Computed values

According to r²SCAN+rVV10, K₃Sm₂SbTe₆ (space group C2/m) has a volume of 35.8 A^3/atom. According to r²SCAN+U, eveite (Mn₂(AsO₄)(OH)) has a volume of 13.1 A^3/atom. Measurements on it find a volume of 13.04 Å³/atom (293 K, diffraction). According to r²SCAN with spin–orbit coupling, GaAsS₄ (space group P2₁/c) has a hole-band spin splitting of 0.00 meV, a k-linear spin-splitting coefficient of the valence band of 0.00 eV Å, a spin splitting Δ_CB of 0.00 meV and a CB spin-splitting coefficient α of 0.00 eV Å. According to r2SCAN meta-GGA, Ba₂CdPuO₆ (space group P2₁/c) has an effective mass of electrons of 38.00 m₀. At the HSE06 hybrid DFT level, BaSrPdO₃ (space group C2/m) shows a theoretical band gap of 2.00 eV. According to r2SCAN meta-GGA, CsNdO₂ (space group P6₃/mmc) has an O quadrupolar coupling magnitude of 0.297 MHz and a highest O NQR frequency of 0.089 MHz. At the r²SCAN shifted to the HSE06 gap level, Na₂YScS₄ (space group P2/m) shows an index of refraction at 589 nm for light polarized perpendicular to the ab-plane of 2.27, an index of refraction along a at a wavelength of 589 nm of 2.44 and a refractive index at 589 nm for light polarized along b of 2.45. According to r2SCAN meta-GGA, Mn₂Zn₅Ga (space group Pbam) has a magnetization M of 0.00 μB per atom. According to r2SCAN meta-GGA, Ba₂Pd₃As (space group Pmm2) has an average interband ε₂ between 800 and 2500 nm of 19. At the r²SCAN+rVV10 level, La₂BiTe (space group I4₁/amd) (remark: metallic, and in good metals electrons carry most of the heat) shows a Pugh's ductility index (B/G) of 1.88, a speed of longitudinal sound waves of 3.66 km s⁻¹, a transverse wave speed c_T of 2.04 km s⁻¹, an average speed of sound of 2.27 km s⁻¹, a Debye characteristic temperature of 207 K and a κ_ph,min of 0.40 W/mK. At the r2SCAN meta-GGA level, CrCoNiGa (space group F4̄3m) shows a mean Bader charge on chromium atoms of 0.74 e, a mean Bader charge on cobalt atoms of -0.36 e, a mean Bader charge on nickel atoms of -0.56 e and a mean Bader charge on gallium atoms of 0.18 e. At the r²SCAN+U level, Zn₃Ni₂Mn₄O₁₂ (space group C2/c) shows a B_0 of 183 GPa.